Computed values

- Ga₂Mn₅Cl₁₂ (space group Pm): r2SCAN+U+rVV10 (remark: the magnetic order is undecided) magnetic moment per atom 1.32 Bohr magnetons per atom
- NiReSi (space group P6̄2m): DFT (r2SCAN) E_f -0.35 eV atom⁻¹
- Os₃Ta₂Y (space group P4/mmm): DFT (r2SCAN) V/N 17.3 Å3/atom
- MnPoBr₆ (space group R3̄): r2SCAN+U+rVV10 (remark: the magnetic order is undecided) magnetic moment per atom 0.00 Bohr magnetons per atom
- RhY₆Te₂ (space group P6̄2m): DFT-PBE volumetric mass density 6.08 g/cc, formation energy ΔEcp relative to the most competing phases 7 meV/atom, cohesive energy 4.80 eV atom⁻¹, electronic density of states at the Fermi level N(EF) 1.10 per eV per atom
- β-SiC: DFT-PBE V/N 10.5 Å3/atom [measured: volume = 10.35 Å³/atom (diffraction)]
- FeF2 (space group Pbca), start: HSE06: spin-polarised G₀W₀@HSE06 separation between the conduction band edge and the lowest unoccupied d level in G₀W₀ starting from HSE06 1.57 eV
- LuY5Pt4 (space group P4/mbm): DFT (r2SCAN) volumetric mass density 9.89 g/cc, formation energy ΔEcp relative to the most competing phases 24 meV/atom, cohesive energy 5.89 eV atom⁻¹, electronic density of states at the Fermi level N(EF) 0.50 per eV per atom
- FeGe₂Se₅ (space group C222₁): DFT (r2SCAN) E_f -0.31 eV atom⁻¹
- FeCoK₃O₅ (space group P1): r2SCAN+U E_f -1.53 eV atom⁻¹
- BeNiO3 (space group R3m): r2SCAN+rVV10 volumetric mass density 4.37 g/cc, formation energy ΔEcp relative to the most competing phases 74 meV/atom, cohesive energy 5.17 eV atom⁻¹
- ZrNiGe (space group R3m): DFT-PBE E_f -0.77 eV atom⁻¹
- PtRbCsAs₂ (space group I4/m): hybrid DFT (HSE06) calculated Eg (direct) 1.62 eV
- BiSn₂Rh₃Zr₃ (space group Imm2): DFT (r2SCAN) E_f -0.81 eV atom⁻¹
- VMnNa₂O₄ (space group Pc): DFT-PBE max. atomic moment 3.67 Bohr magnetons, saturation magnetic polarisation Js 0.41 T, modulus of the electron spin polarization P(EF) 100 %, magnetic energy difference ΔE = E_other − EFM (lowest-energy other order) 10 meV per magnetic atom
- AlYSe₃ (space group Pnma): r2SCAN+rVV10 E_f -1.57 eV atom⁻¹
- Nd₂O₂S (space group P3̄m1): DFT (r2SCAN) V/N 18.7 Å3/atom [measured: volume = 18.31 Å³/atom (diffraction)]
- Ba2CaIrO6 (space group Fm-3m): DFT-PBE rigidity modulus 56.9 GPa, tensile modulus 146 GPa
- CoCa₄O₅ (space group R3̄m), transition: Néel: r2SCAN+U+rVV10 fit to orders, Monte Carlo T_N from exchange constants fitted to spin-configuration energies 40 K
- Sr₂As₂O₂Se₃ (space group C2): DFT (r2SCAN) E_f -1.60 eV atom⁻¹
- ScMn₂SbO₆ double perovskite: r2SCAN+rVV10 E_f -2.36 eV atom⁻¹
- Cr₃KCs₂F₁₂ (space group R3̄m): DFT (r2SCAN) E_f -3.16 eV atom⁻¹
- PtNiFe₂N (space group P4/mmm): DFT (r2SCAN) μ0H_K from r2SCAN 7.9 T, hardness parameter κ calculated with r2SCAN 1.70, r2SCAN upper bound on the energy product 375 kJ/m³, magnetization μ_0M (r2SCAN) 1.37 T
- CrInRb₂Cl₆ (space group Fm3̄m): r2SCAN+U+rVV10 V/N 28.2 Å3/atom
- SnNa₂Se₃ (space group Imm2): r2SCAN+rVV10 E_f -0.85 eV atom⁻¹
- FeCoCsTe₃ (space group Ama2): r2SCAN+rVV10 E_f -0.44 eV atom⁻¹
- Cu₃O₄ (space group P2₁/c): r2SCAN+rVV10 volumetric mass density 6.09 g/cc, formation energy ΔEcp relative to the most competing phases -24 meV/atom, cohesive energy 4.11 eV atom⁻¹, electronic density of states at the Fermi level N(EF) 0.34 per eV per atom
- zircon-type CrErO₄: DFT-PBE rigidity modulus 49 GPa, tensile modulus 130 GPa
- FeCuF₆ (space group P4₂nm): DFT (r2SCAN) E_f -2.12 eV atom⁻¹
- BeNaAs (space group P4/nmm): hybrid DFT (HSE06) V/N 17.2 Å3/atom [measured: BeNaAs (P63/mmc): volume = 18.85 Å³/atom (diffraction)]
- TcAg₂I₆ (space group R3̄): r2SCAN+rVV10 V/N 33.0 Å3/atom
- NaB2F7 (space group C2): DFT (r2SCAN) calculated energy band gap 9.15 eV